Calculations on Pd2CdZn (P4/mmm) with DFT (r2SCAN) yield a volume of 15.4 Å³/atom.
With DFT (r2SCAN), we obtain for SrMg$_4$Si (Cmcm, #63) a volume of 24.4 Å³/atom.
Calculations on RuAsP (P2$_1$/c, #14) with r²SCAN+rVV10 yield a volume of 15.6 Å³/atom.
Calculations on Na$_2$AgAuF$_4$ (P2/m, #10) with DFT (r2SCAN) yield a volume of 14.9 Å³/atom.
With DFT (r2SCAN), we obtain for Rb$_2$Be$_2$Si$_2$O$_7$ (Pnn2, #34) a volume of 14.7 Å³/atom.
With DFT (r2SCAN), we obtain for LaRe$_2$Si$_2$ (I4/mmm, #139) a volume of 18.3 Å³/atom. Measurements on LaRe2Si2 (Imma) find a volume of 18.08 Å³/atom (diffraction).
Calculations on Pr$_3$NbSb$_5$ (P6$_3$/mcm, #193) with r²SCAN+rVV10 yield a volume of 27.1 Å³/atom.
Calculations on PrNi$_2$Pt$_3$ (P6/mmm, #191) with DFT (r2SCAN) yield a volume of 16.6 Å³/atom.